Calculated properties

Within r2SCAN meta-GGA, cubic copper(I) sulfide [Pn$\bar{3}$m, #224] (+3% biaxial strain in the (001) plane) is found to have an average volume per atom of 19.7 A^3/atom. In experiments on unstrained Cu2S (P43212), the volume is 15.02 Å³/atom (diffraction). β-beryllium oxide (+2% biaxial strain in the (001) plane) was studied in r2SCAN meta-GGA (remark: without LO-TO splitting), where its highest phonon wavenumber at q = 0 (without LO–TO splitting) equals 984 cm^-1. When unstrained BeO (bromellite, P63mc) is measured, the highest zone-centre phonon is 1097 cm⁻¹ (Raman). Within r2SCAN+rVV10, hexagonal CaZnGeSb$_2$ [P$\bar{6}$m2, #187] is found to have a formation energy per atom of -0.29 eV/atom. Within MACE-MPA-0 (machine-learned potential), La2AuCuSe4 [Pma2] is found to have a formation energy per atom of -1.31 eV/atom. trigonal yttrium molybdenum selenide (YMoSe$_3$) [P3m1, #156] was studied in DFT-LDA (remark: doubtful: it includes the strain energy of another functional's geometry), where its formation energy per atom equals -0.73 eV/atom. Within DFT-LDA, trigonal ordered Mg$_2$Sn$_{0.5}$Si$_{0.5}$O$_4$ [P3m1, #156] (remark: doubtful: it includes the strain energy of another functional's geometry) is found to have a formation energy per atom of -2.72 eV/atom. hexagonal barium vanadium selenide (BaVSe$_3$) [P6$_3$/mmc, #194] (spins ferromagnetic) was studied in r2SCAN meta-GGA (remark: doubtful: it includes the strain energy of another functional's geometry), where its formation energy per atom equals -1.42 eV/atom. Within DFT-LDA, trigonal ordered YSc$_{1.5}$Al$_{0.5}$N$_3$ [P3m1, #156] (+1% biaxial strain in the (0001) plane) is found to have an average volume per atom of 11.6 A^3/atom.